1. ordered NaPbCl₁.₅I₁.₅ (space group P4̄m2, No. 115), at 2 gigapascals: PET-OMat-S+D3(BJ) (machine-learned potential) volume 37.4 Å³/atom
2. NbGaK₈O₈ (space group C2/m, No. 12): SevenNet-l3i5 (machine-learned potential) volume 20.6 Å³/atom
3. CoRuMo₄ (space group R3̄m, No. 166), at 1.5 gigapascals: GGA-PBEsol volume 15.8 Å³/atom
4. ordered Hf₀.₅Zr₀.₅O₂ (space group P4̄m2, No. 115): BLYP volume 11.9 Å³/atom
5. HgO (space group P3₂21, No. 154), -0.75% axial strain in the [11̄00] direction: MACE-MPA-0+D3(BJ) (machine-learned potential) volume 16.8 Å³/atom [measured: unstrained HgO (Imm2): volume 16.13 Å³/atom (diffraction)]
6. GePb5 (space group I-4m2), at 1 GPa: GGA-PBEsol volume 36.8 Å³/atom
7. WMoS2Se2 (space group P3m1): PBE+D3(BJ) volume 18.5 Å³/atom
8. ordered Ga₀.₅AlIn₀.₅O₃ (space group R3, No. 146), under +0.75% shear between [11̄00] and [0001]: r²SCAN energy relative to the unstrained structure 0.166 meV per atom, tangential stress 0.747 GPa
9. ordered Ba₀.₅Sr₀.₅Hf₀.₅Ti₀.₅O₃ (space group F4̄3m, No. 216): r²SCAN volume 13.3 Å³/atom
10. Zn₈PdV₃ (space group P4/mmm, No. 123): GGA-PBEsol (remark: not the ground state; doubtful) DOS near EF (about ±0.4 eV) 0.653 states/eV per atom, DOS spin polarization near EF 14.28 %, largest atomic spin magnetic moment 1.541 μB
11. Ga5P4As (space group Imm2): PET-OMat-S+D3(BJ) (machine-learned potential) volume 20.7 Å³/atom
12. IrTe2 (space group P-3m1), +3% biaxial strain in the (0001) plane: optB88-vdW (remark: without LO-TO splitting) highest Γ-point phonon frequency 153 cm-1
13. BiSbTe₃ (space group C2/m, No. 12), C2/m-type order, 56% pairs of dissimilar atoms: MACE-MPA-0+D3(BJ) (machine-learned potential) heat of formation -0.20 eV atom⁻¹
14. CoFe₅Se₆ (space group P3̄m1, No. 164), -0.75% axial strain in the [112̄0] direction: GGA-PBE magnetic moment 1.05 μB per atom
15. MgGe₃Cd₂O₆ (space group P4mm, No. 99), at 3 gigapascals: rev-vdW-DF2 volume 13.7 Å³/atom
16. TiRuO4 (space group P-421m): r²SCAN bulk elastic modulus 258 GPa
17. V₂TiAgO₆ (space group Cm, No. 8): GGA-PBEsol mean distance d_avg of the 6 nearest atoms from the Ag site 2.766 angstrom
18. WGe₃O₈ (space group C2, No. 5): GGA-PBEsol volume 16.3 Å³/atom
19. MoW₂TaSe₈ (space group Pmm2, No. 25): PBE+D3(BJ) longest Se bond length in the first coordination shell 2.579 angstrom
20. ordered Ta₀.₅Nb₀.₅P (space group P3m1, No. 156): r²SCAN density of states at the Fermi energy 0.481 states/eV per atom, average electron speed at the Fermi level 1.970 10⁵ m/s
21. CuH2AsO4 (space group Pna21): GGA-PBE (remark: doubtful: the gap is so narrow that the bands may be inverted) hole effective mass (harmonic mean over directions) 4.050 mₑ
22. Hg2SSe (space group P-4m2), +1% uniaxial strain along [001], other dimensions held: Stillinger-Weber (force field) energy relative to the unstrained structure 0.660 meV per atom, uniaxial stress σ (positive in tension) 0.792 GPa
23. rocksalt HfC (space group Fm3̄m, No. 225): r²SCAN volume 12.4 Å³/atom
24. Ga₂CaSe₄ (space group I4̄, No. 82): GGA-PBE electron effective mass 0.24 mₑ
25. In₇P₆As (space group Cm, No. 8): GFN1-xTB (tight binding) θD from the mean sound velocity 247.3 K
26. AlNi₆Hf (space group P4/mmm, No. 123): r²SCAN (remark: doubtful: it includes the strain energy of another functional's geometry) heat of formation -0.47 eV atom⁻¹
27. Co₂RuSi₆ (space group P3̄m1, No. 164): LDA (remark: without LO-TO splitting) highest Γ-point phonon frequency 393 cm-1
28. CuSnO2, sheet, +1.6% biaxial strain in its plane: GGA-PBEsol softest optical mode frequency at q = 0 (negative if unstable) 149.6 cm-1
29. CeB6 (space group Pm-3m), +0.5% uniaxial strain along [111]: GGA-PBE a-axis length 4.120 angstrom, density ρ 4.868 g/cm3, average nearest-neighbor distance 1.834 angstrom, d_min(Ce–first shell) 3.020 angstrom, longest Ce bond length in the first coordination shell 3.040 angstrom, average transverse strain -0.158 % [measured: unstrained CeB6 (Pm-3m): a = 4.139 Å (300 K, X-ray diffraction); unstrained CeB6 (cubic, Pm-3m): density 4.8 g/cm³]
30. PtCo₄Fe₅ (space group P4/mmm, No. 123): GGA-PBEsol a-axis length 2.755 angstrom, unit cell dimension c 15.13 angstrom, density ρ 10.27 g/cm3, average nearest-neighbor distance 2.441 angstrom
31. ordered Sn₀.₅Ge₀.₅Se (space group Cm, No. 8): GGA-PBEsol volume 24.0 Å³/atom
32. ordered Ni₂Si₀.₅Ge₀.₅ (space group P6̄m2, No. 187): rVV10 DOS near EF (about ±0.2 eV) 0.576 states/eV per atom